Formula, Symmetry, System, Method, Remark, Result, experiment
Pca2₁ HfO2 with 12.5% Sn on the cation sites, -, "stress-free, one quasi-random Hf28Sn4O64 cell", r2SCAN, not checked against measurements, lattice constant a 5.267 Å; lattice constant b 5.024 Å; lattice constant c 5.066 Å, -
rutile TiO2/HfO2 (100) superlattice, -, "2 and 1 cation planes in turn, stress-free, space group Pnn2, the ideal rutile cell's axes", LDA, not checked against measurements; the rutile cell can't hold a distortion that may lower it, lattice constant a 4.628 Å; lattice constant b 4.625 Å; lattice constant c 3.038 Å; volume per formula unit 32.51 Å³, -
B3-type AlN with Nd at 33.3% cation-site occupancy, -, "stress-free, one quasi-random Al32Nd16N48 cell", r2SCAN+rVV10, not checked against measurements, lattice constant a 4.708 Å, -
wurtzite AlN, -, (0001) film at +3% biaxial strain, PBEsol, not checked against measurements, lattice constant a 3.206 Å; lattice constant c 4.883 Å, -
"layered hexagonal GaN alloyed with Zn and Hf (16.7% and 16.7% of the cation sublattice, respectively), flat layers imposed", -, "stress-free, one quasi-random Ga32Zn8Hf8N48 cell", LDA, not checked against measurements, lattice constant a 3.364 Å; lattice constant c 4.637 Å, -
"In-doped wurtzite AlN with In on 8.33% of cation sites, filling adjacent (0001) planes one after another", -, "stress-free, Al44In4N48 cell", HSE06, not checked against measurements, lattice constant a 3.138 Å; lattice constant c 5.040 Å, -
wurtzite AlN with Zn on 8.33% of the cation sites and Zr on 8.33% of the cation sites, -, "(0001) film at +2% biaxial strain, one quasi-random Al40Zn4Zr4N48 cell", PBEsol, not checked against measurements, lattice constant a 3.235 Å; lattice constant c 4.932 Å, -
orthorhombic SnNiLa, "Pnma, orthorhombic", axes b < c < a, r2SCAN, -, lattice constant a 7.855 Å; lattice constant b 4.742 Å; lattice constant c 7.230 Å, "c = 7.552 Å (polycrystal, Debye-Scherrer X-ray diffraction, on the paper's own axes)"
Pca2₁ Hf0.5Zr0.5O2 with 12.5% Ce on the cation sites, -, "stress-free, one quasi-random Hf14Zr14Ce4O64 cell", PBEsol, -, lattice constant a 5.277 Å; lattice constant b 5.087 Å; lattice constant c 5.116 Å, -
"GaN, layered hexagonal, buckling suppressed by constraint, Sc dopant on 16.7% of cation sites", -, "stress-free, one quasi-random Ga40Sc8N48 cell", LDA, -, lattice constant a 3.352 Å; lattice constant c 4.563 Å, -
wurtzite GaN co-doped with Mg (8.33% of cation sites) and Hf (8.33% of cation sites), -, "(0001) film at 0% biaxial strain, one quasi-random Ga40Mg4Hf4N48 cell", r2SCAN, not checked against measurements, lattice constant a 3.235 Å; lattice constant c 5.201 Å, -
"AlN, layered hexagonal, buckling suppressed by constraint, In dopant on 33.3% of cation sites", -, "clamped to the wurtzite phase's (0001) plane at +3% biaxial strain, one quasi-random Al32In16N48 cell", PBEsol, not checked against measurements, lattice constant a 3.344 Å; lattice constant c 4.658 Å, -
polar orthorhombic (Pca21) Hf0.5Zr0.5O2 with Lu on 6.25% of the cation sites and compensating vacancies on 1.56% of the O sites, -, "(111) film at 0% biaxial strain, one quasi-random Hf15Zr15Lu2O63 cell", LDA, not checked against measurements, lattice constant a 5.196 Å; lattice constant b 5.008 Å; lattice constant c 5.044 Å, -
"zb-GaN:Zn,Ti with Zn on 16.7% and Ti on 16.7% of cation sites", -, "stress-free, one quasi-random Ga32Zn8Ti8N48 cell", LDA, not checked against measurements, lattice constant a 4.481 Å, -
the 180° domain wall on (10-10) in wurtzite Al0.667Zn0.167Ti0.167N, -, "the zigzag inversion boundary IDB*, one random arrangement of 216 sites", r2SCAN+rVV10, -, lattice constant a (of a single domain) 3.167 Å; lattice constant c (of a single domain) 5.009 Å, -
rutile TiO2 with 1 Al for Ti and 1 Ta for Ti in 8 formula units, -, "lowest arrangement found, (001) film at -2% biaxial strain, space group Cm, the ideal rutile cell's axes a ≤ b", r2SCAN+rVV10, not checked against measurements, lattice constant a 4.489 Å; lattice constant b 4.489 Å; lattice constant c 2.997 Å; volume per formula unit 30.19 Å³; largest deviation of a cell angle from 90° 0.3 degrees, -